Computed values

Calculations on a Se_Br center (site 2 of 5) in monoclinic Br9CsHf2 (P2/c) (1/36 substitution) with vdW-DF-cx (remark: doubtful: it includes the strain energy of another functional's geometry) yield a substitution energy of 2.85 eV. With HSE06, we obtain for trigonal GaGeInTe3 (P3m1) a N(E) within ~0.4 eV of EF of 0.328 states/eV per atom. Calculations on a (110)-oriented tetragonal GeIn2STe2 surface (I4mm) (film thickness 11.8 Å) with r²SCAN yield an avg. NN distance rNN of 2.692 Å, a slab thickness between the outermost nuclei of 10.11 Å and a shortest nearest-neighbor distance of 2.362 Å. With MACE-MPA-0 (machine-learned potential), we obtain for NaCl-type CeSb an E_f of -1.04 eV per atom. Measurements on it find a formation enthalpy of -253 kJ/mol, or -1.31 eV/atom (powder, 300 K, calorimetry). With r²SCAN, we obtain for Pd3Nb6S16Br2 (P1) (far pair) (remark: doubtful: it includes the strain energy of another functional's geometry) an E_int of the pair (< 0 for attraction) of -0.196 eV. Calculations on a (010)-oriented monoclinic AlCuSSe surface (Cc) (film thickness 7.6 Å) with PBEsol yield an ionization potential (IP) of 5.48 eV. Calculations on a Mo_Ti center in orthorhombic SnTi2Zn5 (Pbam) (1/8 substitution) with HSE06 yield a N(E) within ~0.4 eV of EF of 0.308 states/eV per atom. Calculations on an Os_Fe center in rhombohedral Co7Fe2Sc3 (R-3m) (1/6 substitution) with PBEsol yield a substitution energy of 0.27 eV.